tetragonal Mg3BN3 (space group P4/mmm, tetragonal), +1% uniaxial deformation along [001] | r²SCANh | atomic volume 10.6 Å3/atom [lab value: unstrained Mg3BN3 (P63/mmc): volume 12.46 Å³/atom (diffraction)]
cubic ZnO2, (001) biaxial strain, ε = +2% | HSE | atomic volume 9.9 Å3/atom
FeCu2Pt (space group P4/mmm) | MACE-MPA-0 (machine-learned potential) (remark: doubtful: the cell and its end members may not have kept one structure) | ΔE_mix vs. Pm-3m Fe3Pt and Pm-3m Cu3Pt 75.81 meV/atom
trigonal ZrHf2S4Te2 (space group P3m1, trigonal) | HSE | calculated band gap Eg 0.00 eV